First-principles data

2-MnP₄ (space group No. 2), on the r2SCAN structure
functional: mBJ
calculated band gap: 0.85 eV
measured: MnP4 (monoclinic 8-layer (8L), C2/c): band gap 0.28 eV (single crystal, thermal gap, twice the resistivity activation energy, resistivity vs temperature)

Cs2Cd3Te4 (space group Ibam)
functional: HSE06, corrected for spin-orbit coupling
calculated band gap: 2.18 eV
measured: band gap 2.45 eV (direct)

pseudo-hollandite TlCr₅Se₈
functional: PBE0
calculated band gap: 1.55 eV

alpha-Cs₃Sb₂Cl₉ (space group No. 150), on the r2SCAN+rVV10 structure
functional: DD-r²SCANH with spin-orbit coupling
calculated band gap: 3.58 eV
measured: band gap 2.96 eV (powder, diffuse reflectance)

BaSn₂S₅ (space group No. 56), on the r2SCAN+rVV10 structure
functional: HISS
calculated band gap: 2.92 eV
measured: BaSn2S5 (orthorhombic): band gap 2.35 eV (single crystal, approximate value)

EuZn2P2 (space group P-3m1)
functional: r²SCAN+rVV10
calculated band gap: 0.00 eV

tetragonal TlInTe₂ (space group No. 140), on the r2SCAN+rVV10 structure
functional: QSGW with the vertex
calculated band gap: 1.20 eV
measured: band gap 0.86 eV (indirect)

CdSiP2 (space group I-42d)
functional: B3LYP
calculated band gap: 2.67 eV
measured: band gap 2.2 eV

tetragonal CsPb₂Br₅, on the r2SCAN+rVV10 structure
functional: HLE17
calculated band gap: 3.74 eV
measured: optical gap 3.4 eV (tetragonal layered, single crystal, UV-vis absorption)

cubic CoSe₂
functional: PBE+U
calculated band gap: 0.00 eV
measured: band gap 0 eV (a metal, no gap)

NaYTe₄O₁₀ (space group No. 133), on the r2SCAN structure
functional: an optimally tuned hybrid with spin-orbit coupling
calculated band gap: 5.38 eV

beta-CdTeO₃
functional: DFT (PBE)
calculated band gap: 2.58 eV
measured: CdTeO3 (phase not stated): band gap 3.9 eV (direct)

pyrite-type RuSe₂
functional: PBE0
calculated band gap: 2.18 eV
measured: optical gap 1.0 eV (300 K, direct)

NaInO2 (space group R-3m), on the r2SCAN structure
functional: HSE06 with spin-orbit coupling
calculated band gap: 3.59 eV
measured: band gap 3.9 eV (rhombohedral delafossite, powder, diffuse reflectance spectroscopy)

phenacite-type Li₂MoO₄
functional: r²SCAN+D4
calculated band gap: 4.84 eV

Na2IrO3 (space group C2/m)
functional: RPBE
calculated band gap: 0.00 eV
measured: optical gap 0.34 eV (onset of Mott gap, approximate)

GdScO₃ (space group No. 62)
functional: BEEF-vdW
calculated band gap: 3.03 eV

rutile MnF₂ (space group No. 136)
functional: revPBE
calculated band gap: 2.50 eV
measured: band gap 9.0 eV (rutile)

CrSb₂ (space group No. 58)
functional: HSE06, corrected for spin-orbit coupling
calculated band gap: 0.00 eV
measured: band gap 0.07 eV (marcasite)

bunsenite (NiO), on the r2SCAN+U structure
functional: PBEsol with its own U and V
calculated band gap: 3.10 eV
measured: band gap 3.7 eV (rock salt)

Bi₄Si₃O₁₂ (space group No. 220)
functional: B3LYP
calculated band gap: 5.65 eV
measured: optical gap 4.35 eV (single crystal, transmission cut-off wavelength)

Na2CdGe2Se6 (space group Cc)
functional: PBE0
calculated band gap: 3.13 eV

NaCl, on the r2SCAN structure
functional: DD-r²SCANH
calculated band gap: 8.90 eV
measured: band gap 8.5 eV (rock-salt, approximate)

anti-ReO3 Cu₃N, on the r2SCAN structure
functional: DD-RSH-CAM with spin-orbit coupling
calculated band gap: 1.14 eV
measured: band gap 1.75 eV